Simulation summary

[r2SCAN+rVV10] copper aluminum ditelluride (P21/c, no. 14): decomposition energy (negative if stable) = 62 meV atom⁻¹
[QSGW with the vertex] lead titanium oxide PbTiO4 (P2/c, no. 13): vertex-corrected QSGW band gap = 3.82 eV, smallest direct gap in vertex-corrected quasiparticle self-consistent GW = 4.11 eV
[DFT (r2SCAN)] lithium gallium nitride Li3Ga2N3 (R-3m, no. 166), (0001)-oriented surface (remark: may be polar): E_surf = 1.58 J m⁻²
[DFT (r2SCAN)] CsRh4GeSiAs (Pmmm): ΔE_f = -0.66 eV atom⁻¹
[DFT (r2SCAN)] K2NiSb2 (Cmcm), neutral Ni vacancy: change in net spin moment caused by a single vacancy = 0.00 μ_B
[hybrid DFT (HSE06)] sodium gadolinium titanium oxide NaGdTiO4 (Pbcm, no. 57): theoretical min. direct gap = 4.23 eV
[DFT (r2SCAN)] nickel iridium phosphide NiIrP (F-43m, no. 216), (111)-oriented surface, slab: large: r2SCAN E_ad(H2O) = -0.46 eV
[DD-r2SCANH with spin-orbit coupling] ZnAl2SiN4 (I-42m): offset of the lowest direct gap above the band gap computed with DD-r²SCANH = 0.23 eV
[DFT (r2SCAN)] gallium nitride (P42/mnm, no. 136): theoretical density = 5.84 g/cm³, cohesive energy of the solid = 4.41 eV atom⁻¹; vs experiment: GaN (P63mc): density = 6.1 g/cm³ (298 K); GaN (wurtzite, P63mc): cohesive energy = 4.53 eV per atom
[DFT (r2SCAN)] bismuth oxide Bi4O7 (P-1, no. 2): total magnetic moment per atom = 0.00 μB per atom
[r2SCAN+rVV10] AgCuGaBS4 (Pc, no. 7), (010)-oriented surface: ionisation energy = 5.77 eV
[DFT (r2SCAN)] Mo3Te3I (R-3), (2-1-13) surface: work function Φ = 4.85 eV
[DFT (r2SCAN)] CsSc15Zr6B24Sb6N6 (P-62m): theoretical band gap = 0.00 eV
[DFT (r2SCAN)] La15TcO16Se4S8 (Pmm2), (101) surface (remark: perhaps lowered by a distortion): E_surf = 0.77 J m⁻²
[DFT (r2SCAN)] TiTa2W3Re4 (R-3m), (10-10) surface: work function Φ = 4.21 eV
[the study of a defect (r2SCAN+rVV10, along one configuration coordinate)] mercury titanate (R-3, no. 148), N substitutional on O (N_{O}): acceptor-related photoluminescence bandwidth (room temperature) = 0.51 eV, Huang–Rhys parameter S of the defect center = 12.3
[r2SCANh] lanthanum orthotellurate (P321, no. 150): theoretical band gap = 4.59 eV; vs experiment: La2TeO6 (P212121): optical gap = 4.3 eV (roughly, at an unstated temperature, from a diffuse-reflectance Tauc plot, on a powder)
[DFT (r2SCAN)] Zn5Ga16Si3As24 (P2, no. 3), (100)-oriented surface: E_surf = 0.72 J m⁻²
[DFT (r2SCAN)] manganese platinum silicide MnPtSi (Pnma, no. 62): theoretical density = 10.62 g/cm³, decomposition energy (negative if stable) = -65 meV atom⁻¹, cohesive energy of the solid = 5.19 eV atom⁻¹, density of states at the Fermi level = 0.40 per eV per atom
[hybrid DFT (HSE06)] calcium protactinium hafnium oxide CaPa2HfO8 (P-42m, no. 111): theoretical min. direct gap = 4.71 eV
[DFT (r2SCAN)] Co2MnGe (Imm2): ΔE_f = -0.12 eV atom⁻¹; vs experiment: Co2MnGe (Fm-3m): formation enthalpy = -126.4 kJ/mol (powder, 298 K, high-temperature direct synthesis calorimetry)
[r2SCAN+rVV10] MoGaGe2 (I4/mmm): cell volume per atom = 16.4 Å³/atom
[r2SCAN+rVV10] scheelite-type NaBiMo2O8 (I-4, no. 82): incompressibility = 83 GPa
[DFT-PBEsol] tantalum gold carbide Ta3AuC2 (P63/mmc, no. 194): ΔE_f = -0.54 eV atom⁻¹